Simulation summary

* orthorhombic BaIn2 [Imma]: r²SCAN unscreened plasma energy of free electrons 2.19 eV, least unscreened plasma energy over polarisations 1.79 eV, lowest plasmon 10.32 eV, sunlight absorbed by an opaque piece 42 %, daylight through a 10 nm film 16 %, width of hyperbolic range 0.00 eV
* tetragonal La5IrS4 [I4/mmm]: r2SCAN+rVV10 unscreened plasma energy of free electrons 3.31 eV, least unscreened plasma energy over polarisations 2.63 eV, lowest plasmon 11.64 eV, sunlight absorbed by an opaque piece 52 %, daylight through a 10 nm film 63 %, width of hyperbolic range 0.00 eV
* hexagonal SrCo2Al9 [P6/mmm]: r²SCAN unscreened plasma energy of free electrons 3.32 eV, least unscreened plasma energy over polarisations 2.92 eV, lowest plasmon 15.08 eV, sunlight absorbed by an opaque piece 45 %, daylight through a 10 nm film 14 %, width of hyperbolic range 0.12 eV
* tetragonal Cs2RbAg2F7 [I4/mmm]: r²SCAN unscreened plasma energy of free electrons 2.20 eV, least unscreened plasma energy over polarisations 0.06 eV, lowest plasmon 2.02 eV, width of clear window above plasmon 7.20 eV, plasmonic quality −ε1/ε2 at 633 nm 0.84, sunlight absorbed by an opaque piece 54 %
* ScFe4Zn8 [I4/mmm]: r²SCAN unscreened plasma energy of free electrons 2.94 eV, lowest plasmon 13.66 eV, sunlight absorbed by an opaque piece 42 %, daylight through a 10 nm film 20 %, width of hyperbolic range 0.00 eV, mean interband ε2 from 800 to 2500 nm 37
* tetragonal Y2Au4ZnGa3 [P-4m2]: r²SCAN unscreened plasma energy of free electrons 5.24 eV, least unscreened plasma energy over polarisations 4.26 eV, lowest plasmon 11.77 eV, plasmonic quality −ε1/ε2 at 633 nm 0.83, sunlight absorbed by an opaque piece 35 %, daylight through a 10 nm film 39 %
* tetragonal Ni2ZnGa [P4/mmm]: r²SCAN unscreened plasma energy of free electrons 6.67 eV, least unscreened plasma energy over polarisations 6.43 eV, lowest plasmon 14.76 eV, plasmonic quality −ε1/ε2 at 633 nm 0.44, sunlight absorbed by an opaque piece 38 %, daylight through a 10 nm film 42 %
* rhombohedral Sc2Mg2Zn15 [R-3m]: r²SCAN unscreened plasma energy of free electrons 4.29 eV, least unscreened plasma energy over polarisations 4.20 eV, lowest plasmon 12.68 eV, sunlight absorbed by an opaque piece 35 %, daylight through a 10 nm film 12 %, width of hyperbolic range 0.00 eV
* orthorhombic AgAu6Ga2 [Amm2]: r²SCAN unscreened plasma energy of free electrons 5.97 eV, least unscreened plasma energy over polarisations 5.73 eV, plasmonic quality −ε1/ε2 at 633 nm 1.1, sunlight absorbed by an opaque piece 25 %, daylight through a 10 nm film 24 %, width of hyperbolic range 0.00 eV
* tetragonal LaTiPt2Zn [I-4m2]: r²SCAN unscreened plasma energy of free electrons 3.32 eV, least unscreened plasma energy over polarisations 2.25 eV, lowest plasmon 11.74 eV, plasmonic quality −ε1/ε2 at 633 nm 0.04, sunlight absorbed by an opaque piece 44 %, daylight through a 10 nm film 29 %
* hexagonal Ca2Mg6Zn3 [P-62m]: r²SCAN unscreened plasma energy of free electrons 5.20 eV, least unscreened plasma energy over polarisations 4.41 eV, lowest plasmon 10.69 eV, plasmonic quality −ε1/ε2 at 633 nm 2.6, sunlight absorbed by an opaque piece 19 %, daylight through a 10 nm film 43 %
* orthorhombic Sc2HfP [Cmcm]: r²SCAN unscreened plasma energy of free electrons 2.72 eV, least unscreened plasma energy over polarisations 1.14 eV, lowest plasmon 17.10 eV, sunlight absorbed by an opaque piece 50 %, daylight through a 10 nm film 26 %, width of hyperbolic range 0.00 eV
* orthorhombic V3Fe4Al [Pmmm]: r²SCAN unscreened plasma energy of free electrons 3.67 eV, least unscreened plasma energy over polarisations 2.98 eV, lowest plasmon 16.91 eV, sunlight absorbed by an opaque piece 42 %, daylight through a 10 nm film 25 %, width of hyperbolic range 0.00 eV
* VMoGaC [P-6m2]: r²SCAN unscreened plasma energy of free electrons 3.95 eV, least unscreened plasma energy over polarisations 1.54 eV, lowest plasmon 19.91 eV, sunlight absorbed by an opaque piece 46 %, daylight through a 10 nm film 23 %, width of hyperbolic range 0.01 eV
* orthorhombic NaPd4P2 [Cmmm]: r²SCAN unscreened plasma energy of free electrons 4.17 eV, least unscreened plasma energy over polarisations 3.74 eV, lowest plasmon 14.06 eV, plasmonic quality −ε1/ε2 at 633 nm 0.36, sunlight absorbed by an opaque piece 39 %, daylight through a 10 nm film 29 %
* tetragonal NiIrGaAl [P4mm]: r²SCAN unscreened plasma energy of free electrons 5.09 eV, lowest plasmon 20.83 eV, plasmonic quality −ε1/ε2 at 633 nm 0.34, sunlight absorbed by an opaque piece 43 %, daylight through a 10 nm film 40 %, width of hyperbolic range 0.00 eV
* tetragonal La2Ni3CuAs4 [P-4m2]: r²SCAN unscreened plasma energy of free electrons 3.34 eV, least unscreened plasma energy over polarisations 2.64 eV, lowest plasmon 16.01 eV, sunlight absorbed by an opaque piece 49 %, daylight through a 10 nm film 28 %, width of hyperbolic range 0.00 eV
* PdTe2 [Pa-3]: r²SCAN unscreened plasma energy of free electrons 3.16 eV, lowest plasmon 5.70 eV, plasmonic quality −ε1/ε2 at 633 nm 0.37, sunlight absorbed by an opaque piece 39 %, daylight through a 10 nm film 26 %, mean interband ε2 from 800 to 2500 nm 35 [experimental value: PdTe2 (P-3m1): plasma energy = 4.5 eV (roughly, in the basal plane, at a low temperature, from the optical conductivity's spectral weight, on a single crystal)]
* hexagonal TiCrP [P-62m]: r²SCAN unscreened plasma energy of free electrons 2.04 eV, least unscreened plasma energy over polarisations 1.82 eV, lowest plasmon 21.88 eV, sunlight absorbed by an opaque piece 42 %, daylight through a 10 nm film 15 %, width of hyperbolic range 0.00 eV
* hexagonal MgHfZn4 [P6/mmm]: r²SCAN unscreened plasma energy of free electrons 5.60 eV, least unscreened plasma energy over polarisations 5.43 eV, lowest plasmon 14.10 eV, sunlight absorbed by an opaque piece 44 %, daylight through a 10 nm film 22 %, width of hyperbolic range 0.00 eV
* SrRh2 [P63/mmc]: r²SCAN unscreened plasma energy of free electrons 4.02 eV, least unscreened plasma energy over polarisations 3.13 eV, lowest plasmon 9.36 eV, plasmonic quality −ε1/ε2 at 633 nm 0.33, sunlight absorbed by an opaque piece 37 %, daylight through a 10 nm film 25 %
* orthorhombic La4Ni3Rh [Pmm2]: r²SCAN unscreened plasma energy of free electrons 4.01 eV, least unscreened plasma energy over polarisations 2.88 eV, lowest plasmon 10.44 eV, plasmonic quality −ε1/ε2 at 633 nm 0.02, sunlight absorbed by an opaque piece 41 %, daylight through a 10 nm film 20 %
* monoclinic YMg9Cu3 [C2/m]: r²SCAN unscreened plasma energy of free electrons 4.69 eV, least unscreened plasma energy over polarisations 4.46 eV, lowest plasmon 11.39 eV, plasmonic quality −ε1/ε2 at 633 nm 0.70, sunlight absorbed by an opaque piece 25 %, daylight through a 10 nm film 23 %
* monoclinic Pd2Pt4Au [C2/m]: r²SCAN unscreened plasma energy of free electrons 5.00 eV, least unscreened plasma energy over polarisations 4.35 eV, plasmonic quality −ε1/ε2 at 633 nm 1.1, sunlight absorbed by an opaque piece 22 %, daylight through a 10 nm film 20 %, width of hyperbolic range 0.00 eV
* orthorhombic TiFeSi2 [Pbam]: r²SCAN unscreened plasma energy of free electrons 1.42 eV, least unscreened plasma energy over polarisations 1.08 eV, lowest plasmon 20.17 eV, sunlight absorbed by an opaque piece 48 %, daylight through a 10 nm film 24 %, width of hyperbolic range 0.00 eV
* Nb3Ge [I-4]: r²SCAN unscreened plasma energy of free electrons 1.56 eV, least unscreened plasma energy over polarisations 1.31 eV, lowest plasmon 20.01 eV, sunlight absorbed by an opaque piece 40 %, daylight through a 10 nm film 19 %, width of hyperbolic range 0.00 eV [experimental value: Nb3Ge (Pm-3n): plasma energy = 4 eV (by far-infrared transmission, on a film)]
* tetragonal La2Ni4RhSb3 [P-4m2]: r²SCAN unscreened plasma energy of free electrons 3.10 eV, least unscreened plasma energy over polarisations 2.05 eV, lowest plasmon 14.10 eV, sunlight absorbed by an opaque piece 47 %, daylight through a 10 nm film 31 %, width of hyperbolic range 0.00 eV
* trigonal InNb6S8 [P-3]: r²SCAN unscreened plasma energy of free electrons 2.56 eV, least unscreened plasma energy over polarisations 0.55 eV, lowest plasmon 0.97 eV, width of clear window above plasmon 0.00 eV, sunlight absorbed by an opaque piece 55 %, daylight through a 10 nm film 26 %
* Zr4SnC2 [Cmcm]: r²SCAN unscreened plasma energy of free electrons 3.25 eV, least unscreened plasma energy over polarisations 2.51 eV, lowest plasmon 17.72 eV, sunlight absorbed by an opaque piece 51 %, daylight through a 10 nm film 29 %, width of hyperbolic range 0.00 eV
* tetragonal SrRuIrGa2 [I-4m2]: r²SCAN unscreened plasma energy of free electrons 3.67 eV, least unscreened plasma energy over polarisations 2.37 eV, lowest plasmon 13.06 eV, plasmonic quality −ε1/ε2 at 633 nm 0.14, sunlight absorbed by an opaque piece 43 %, daylight through a 10 nm film 34 %
* rhombohedral SrMg2Al9 [R-3m]: r²SCAN unscreened plasma energy of free electrons 6.08 eV, least unscreened plasma energy over polarisations 5.81 eV, lowest plasmon 13.69 eV, plasmonic quality −ε1/ε2 at 633 nm 0.91, sunlight absorbed by an opaque piece 19 %, daylight through a 10 nm film 14 %
* SrIrGe3 [I4mm]: r²SCAN unscreened plasma energy of free electrons 4.09 eV, least unscreened plasma energy over polarisations 3.74 eV, lowest plasmon 16.00 eV, plasmonic quality −ε1/ε2 at 633 nm 0.61, sunlight absorbed by an opaque piece 41 %, daylight through a 10 nm film 36 %